First-principles data

crystal & space group & experiment & theory & remark & result \\
\hline
C$_{15}$H$_{16}$N$_2$O$_2$ & P2$_1$, #4 & - & r2SCAN+rVV10 & - & ΔE$_f$ -0.12 eV/atom \\
C$_{16}$H$_{48}$Si$_8$ & P$\bar{1}$, #2 & - & r2SCAN+rVV10 & - & elastic modulus c$_{45}$ -0.6 GPa; elastic modulus c$_{46}$ -0.4 GPa; elastic modulus c$_{56}$ 0.1 GPa \\
CeClF$_2$ & Cmcm, #63 & - & r2SCAN+U & - & volumetric mass density 4.85 g cm⁻³ \\
IrTe2 & P-3m1 & IrTe2 (C2/m): Debye temperature = 240 K (polycrystal, calorimetric, low-temperature specific heat) & r2SCAN+rVV10 & metallic, and in good metals electrons carry most of the heat & electronic thermal conductivity at 300 K from the Wiedemann–Franz law (r2SCAN) 16 W m-1 K-1; ratio of bulk modulus to shear modulus 2.41; longitudinal acoustic velocity 3.12 km/s; transverse speed of sound 1.61 km/s; mean sound velocity v$_m$ 1.81 km/s; Debye temperature (Θ$_D$) 186 K; minimum lattice contribution to the thermal conductivity 0.42 W m-1 K-1 \\
Co$_6$WTa & P$\bar{6}$m2, #187 & - & DFT-r2SCAN & - & NN Co–Co separation 2.44 angstrom; nearest-neighbour bond length d(Ta–Co) 2.55 angstrom; nearest-neighbour bond length d(W–Co) 2.55 angstrom \\
AmAlTeO$_6$ & P$\bar{3}$1c, #163 & - & DFT-r2SCAN & - & volume magnetization μ$_{0M}$ 0.62 T \\
Cu$_3$FeCmTi$_3$O$_{12}$ & R$\bar{3}$, #148 & - & r2SCAN+U & - & per-atom curium 5f orbital population (occupied states) 7.1; mean energy of filled Cm 5f states referenced to the top of the valence band -0.98 eV; 3d-projected electron count per Ti site in the occupied bands 1.9; barycentre of the filled part of the Ti 3d band referenced to the valence band edge E$_v$ -3.78 eV; 2p-projected electron count per O site in the occupied bands 5.0; barycentre of the filled part of the O 2p band referenced to the valence band edge E$_v$ -3.02 eV \\
SnHfMn$_2$O$_6$ & R3, #146 & - & DFT-HSE06 & - & computed E$_{gap}$ 3.61 eV \\
Pd4ZnAl & Pnma & - & DFT-r2SCAN & - & average Bader volume per Pd atom 17.4 Å³; average Bader volume per Zn atom 11.4 Å³; average Bader volume per Al atom 5.6 Å³ \\
Ba2SrSeO6 & Fm-3m & - & DFT-HSE06 & - & computed minimum vertical gap between the valence and conduction bands 4.57 eV; computed fundamental gap including spin–orbit effects 4.56 eV \\
Al$_2$GaPt$_4$La & R$\bar{3}$m, #166 & - & DFT-r2SCAN & - & La 5d partial density of states at the Fermi level per eV per La atom 0.32; La 4f partial density of states at the Fermi level per eV per La atom 0.050; Pt 5d partial density of states at the Fermi level per eV per Pt atom 0.11; Ga 4s partial density of states at the Fermi level per eV per Ga atom 0.038; Ga 4p partial density of states at the Fermi level per eV per Ga atom 0.20; Al 3p partial density of states at the Fermi level per eV per Al atom 0.22 \\
IrRhBiO$_6$ & P4$_2$nm, #102 & - & DFT-r2SCAN & - & size of the spin moment per iridium atom with spin-orbit interaction included 0.39 μB \\